Nb_Hf (site 2 of 2) in Hf₂Zr₂WC₅ in R3m, no. 160 (1 in 6) was studied in HISS (remark: doubtful: the cells may differ in a second way, such as a distortion that only some of them made, so their differences needn't come from the stated change), where its density of states N(E) averaged over approximately EF ± 0.4 eV equals 0.108 states/eV per atom.
A 2D form of scandium oxide chloride in Pmmn, no. 59 (1 layer) was studied in HSE06+D3 (remark: doubtful: two programs disagree under rVV10), where its hole effective mass (harmonic mean over directions) equals 1.765 m0.
Within SCAN+rVV10, P_N in HfMoN in P3m1, no. 156 (1 in 9) is found to have a density of states N(E) averaged over approximately EF ± 0.4 eV of 0.402 states/eV per atom.
WPt₅ in Cmmm, no. 65 was studied in HSE12s, where its calculated energy band gap equals 0.00 eV.
A 2D form of SnGeS₂Se₂ in Cm, no. 8 (2 layers) was studied in TM (remark: doubtful), where its conduction-band effective mass equals 0.36 m0.
Within hybrid DFT (HSE06), the (001) facet of Mg₂YGa₄ in C2/c, no. 15 (11.5 Å film) is found to have a calculated energy band gap of 0.00 eV.
Within DFT (PBEsol), Ca₅Ir₃S₁₂ in P6̄2m, no. 189 is found to have a formation energy of -1.15 eV per atom.
The (11-20) surface of LiHoSe2 in R-3m (4.0 Å film) was studied in DFT (PBEsol), where its electron affinity (EA) equals 5.00 eV.
A neutral Sn interstitial in La8Sn5P in I-4 (28-atom cell) was studied in MS1, where its density of states N(E) averaged over approximately EF ± 0.4 eV equals 0.729 states/eV per atom.
Gd2Co2B3C in P1 was studied in DFT (PBEsol), where its mean nearest-neighbour (NN) separation for boron equals 1.615 Å.
Ag_Cr in L12 CrPt₃ (1 in 8) was studied in PET-OMat-S (machine-learned potential), where its substitution energy E_sub equals 1.03 eV.
The (010) facet of ScPdP in Pnma, no. 62 (7.6 Å film) was studied in DFT (PBEsol), where its VBM depth below vacuum equals 4.18 eV.
The (101̄0) facet of NbNi₂ in P6₃/mmc, no. 194 (12.3 Å film) was studied in optB88-vdW (remark: doubtful: it includes the strain energy of another functional's geometry), where its surface formation energy equals 2.62 J/m².
Within DFT (r2SCAN), W_V (site 2 of 2) in V₄InC₂Sb in P6̄m2, no. 187 (1 in 16) is found to have an a of 3.119 Å, a c-axis lattice parameter of 12.86 Å, an average bond length at the dopant site (3 nearest neighbors) of 2.098 Å and a relative variation of the volume per atom of 0.462 %.
Within DFT (r2SCAN), Pt2AuCuPd4 in I4/mmm is found to have an atomic volume of 15.0 Å^3/atom.
Within PBEsol+DMFT, neutral Fᵢ in MnZn₂WO₆ in R3, no. 146 (40-atom cell) (remark: not the ground state) is found to have a max. long-lived d moment (PM state) of 4.826 μ_B and a largest unscreened (instantaneous) d-shell local moment of 4.844 μ_B.
A sheet of GdTe3 in Cmcm (1 layer) was studied in rVV10+SOC (remark: doubtful), where its density of states N(E) averaged over approximately EF ± 0.2 eV equals 0.441 states/eV per atom.
Within DFT (LDA), the (100) facet of Ti₆Ni₂N in C2/m, no. 12 (10.1 Å film) is found to have a work function φ of 4.56 eV.
Pd₈TeS in P4̄, no. 81 was studied in rev-vdW-DF2, where its density of states N(E) averaged over approximately EF ± 0.4 eV equals 0.555 states/eV per atom and its Pd₄S–Pd₄Te mixing energy (P4̄21c endmembers as reference) equals 2.584 meV/atom.
A neutral Ba-on-Zn antisite in BaZnCr2O8 in R-3 (48-atom cell) was studied in hybrid DFT (HSE06), where its calculated maximum bandgap in the neighbourhood of the Fermi energy equals 4.129 eV and its calculated E_gap (HOMO-LUMO) equals 4.129 eV.
A 2D form of InGaS₃ in Cmc2₁, no. 36 (2 layers) was studied in HLE17, where its calculated minimum direct band gap equals 2.528 eV. In the lab, bulk InGaS3 (P61) shows a band gap of 2.73 eV (imaging spectroscopic ellipsometry).
TiNbO4 in Pmma was studied in DFT (PBEsol) (remark: doubtful), where its Hill shear modulus equals 23.33 GPa, its E_Hill equals 65.75 GPa, its Poisson's ratio (Hill) equals 0.409, its polycrystalline longitudinal elastic wave velocity vl equals 6.941 km s⁻¹, its polycrystalline transverse sound velocity equals 2.718 km s⁻¹ and its Debye characteristic temperature from elastic data equals 350.3 K.
The (010) facet of Ta₄CN in C2/m, no. 12 (4.6 Å film) was studied in MACE-MPA-0 (machine-learned potential), where its surface formation energy equals 2.71 J/m².
Within WC, VB₃ in C2/m, no. 12 is found to have a density of states N(E) averaged over approximately EF ± 0.4 eV of 0.190 states/eV per atom.
Within hybrid DFT (HSE06), the (010) facet of Sc₂Ni₂Si in C2/c, no. 15 (7.5 Å film) is found to have a density of states N(E) averaged over approximately EF ± 0.2 eV of 0.489 states/eV per atom.
LaRuFeSi₂ in I4̄m2, no. 119 was studied in MACE-MPA-0 (machine-learned potential), where its Hill shear modulus equals 69.63 GPa, its E_Hill equals 175.0 GPa, its C11 equals 208.7 GPa, its C12 equals 86.53 GPa, its C13 equals 82.28 GPa and its C33 equals 166.2 GPa.
Within r²SCAN+D3(BJ), Hf4TaNbSe6Te6 in P1 is found to have a formation energy of -1.04 eV per atom.
Cd₃Zn₂SSe₄ in R3m, no. 160 was studied in Stillinger-Weber (force field), where its atomic volume equals 25.0 Å^3/atom.
A neutral Cu vacancy in Ba2UCu2S5 in C2/m (30-atom cell) was studied in DFT (PBEsol), where its M_tot per cell equals 5 μ_B and its maximum local spin moment equals 1.570 μ_B.
BaCaCu₂Si₂ in P3̄m1, no. 164 was studied in DFT (r2SCAN), where its a equals 4.092 Å and its c-axis lattice parameter equals 9.325 Å.
Within optB88-vdW, the (101) surface of SrCa2Zn3 in P4/mmm (10.5 Å film) is found to have a density of states N(E) averaged over approximately EF ± 0.2 eV of 0.581 states/eV per atom.
Si_Sb in ZrRuSb in F4̄3m, no. 216 (1 in 8) was studied in DFT (r2SCAN), where its a equals 6.284 Å, its average bond length at the dopant site (4 nearest neighbors) equals 2.660 Å and its relative variation of the volume per atom equals -1.409 %.